Computed values

Within HSE, tetragonal KCuSe$_{2}$ (space group P4/mbm) is found to have a calculated band-gap energy of 1.05 eV.
Within HSE, monoclinic CaMnSiO$_{5}$ (space group C2/c) is found to have a calculated band-gap energy of 3.26 eV.
Within HSE, perovskite LaWN$_{3}$ is found to have a calculated band-gap energy of 2.08 eV. In experiments on it, the band gap is 1.2 eV (powder).
orthorhombic Ni$_{11}$Fe$_{2}$O$_{14}$ (space group Pmma) was studied in HSE, where its calculated band-gap energy equals 2.19 eV.
Within evGW0, Ge7Si3O20 (space group Cmmm) is found to have a calculated band-gap energy of 5.81 eV.
rhombohedral Mg$_{4}$TeSe$_{3}$ (space group R-3m) was studied in an optimally tuned hybrid with spin-orbit coupling, where its calculated band-gap energy equals 1.35 eV.
orthorhombic SrB$_{2}$O$_{2}$S$_{2}$ (space group Pbcn) was studied in HSE, where its calculated band-gap energy equals 5.06 eV.
Within r²SCAN, perovskite DyGaO$_{3}$ (remark: 4f levels left out) is found to have a calculated band-gap energy of 4.78 eV.
Within HSE, monoclinic Ca$_{7}$Mn$_{16}$BeAs$_{16}$ (space group Cm) is found to have a calculated band-gap energy of 0.73 eV.
Co2 Ga1 Ho1 (space group Pmma) was studied in r²SCAN (remark: 4f levels left out), where its calculated band-gap energy equals 0.00 eV.
triclinic KBa$_{31}$Ti$_{7}$VN$_{32}$ (space group P1) was studied in r²SCANh, where its calculated band-gap energy equals 1.71 eV.
tetragonal SrAl$_{2}$Si$_{2}$C$_{4}$ (space group P4/m) was studied in r²SCANh, where its calculated band-gap energy equals 1.72 eV.
stannite Cu$_{2}$CdGeS$_{4}$ was studied in HSE, where its calculated band-gap energy equals 1.60 eV. Experiment gives Cu2CdGeS4 (wurtz-stannite, Pmn21) a band gap of 2.0 eV (300 K, average or recommended value).
Al2 Lu1 O6 Y1 (space group Pmn21) was studied in r²SCAN, where its calculated band-gap energy equals 6.55 eV.
Within HSE06+D3, orthorhombic CsCaMgBiTe (space group Pnma) is found to have a calculated band-gap energy of 1.55 eV.
Within HSE, vacancy-ordered double perovskite K$_{2}$TiCl$_{6}$ (space group Fm-3m) is found to have a calculated band-gap energy of 3.39 eV.
SrB2O3F2 (space group P21) was studied in HSE, where its calculated band-gap energy equals 9.13 eV.
Within HSE, monoclinic GdO(OH) (space group P2$_{1}$/m) is found to have a calculated band-gap energy of 5.51 eV.
Within HSE, monoclinic LiBiO$_{2}$(OH)$_{2}$ (space group C2/m) is found to have a calculated band-gap energy of 2.79 eV.
Within r²SCAN, rhombohedral Mg$_{2}$PBr (space group R-3m) is found to have a calculated band-gap energy of 1.64 eV.
L1₂-ordered Pt$_{3}$Ag was studied in r²SCAN, where its calculated band-gap energy equals 0.00 eV.
orthorhombic ZnGa$_{2}$S$_{4}$ (space group Pnma) was studied in HSE06+D3, where its calculated band-gap energy equals 2.91 eV.
orthorhombic Zn$_{3}$MoN$_{4}$ (space group Pbca) was studied in HSE, where its calculated band-gap energy equals 3.09 eV.
triclinic GdAg$_{14}$Cd$_{6}$GaSn$_{6}$Te$_{14}$Se$_{14}$ (space group P1) was studied in HSE, where its calculated band-gap energy equals 0.61 eV.
Within r²SCAN+rVV10, ScVO4 (space group Cmcm) is found to have a calculated band-gap energy of 3.43 eV. When ScVO4 (I41/amd) is measured, the optical gap is 3.49 eV (77 K, lowest band of the luminescence excitation spectrum).
Within HSE, monoclinic CsMg$_{6}$(BF$_{4}$)F$_{12}$ (space group C2/m) is found to have a calculated band-gap energy of 8.51 eV.
trigonal CsHgCl$_{3}$ (space group P3$_{2}$) was studied in DD-RSH-CAM with spin-orbit coupling, where its calculated band-gap energy equals 3.62 eV.
Within r²SCAN+rVV10, rhombohedral KNbO3 (space group R3m) is found to have a calculated band-gap energy of 2.63 eV.
monoclinic Sb$_{2}$AsS$_{2}$ (space group C2/m) was studied in HSE06+D3, where its calculated band-gap energy equals 0.37 eV.
K1 P3 Zn4 (space group Cmcm) was studied in r²SCAN, where its calculated band-gap energy equals 0.85 eV.
Within revTPSS, hexagonal Y$_{5}$Si$_{3}$ (space group P6$_{3}$/mcm) is found to have a calculated band-gap energy of 0.00 eV. As measured, it has a band gap of 0 eV (a metal, no gap).
monoclinic MgZnBeTe$_{3}$ (space group Cc) was studied in HSEsol, where its calculated band-gap energy equals 3.00 eV.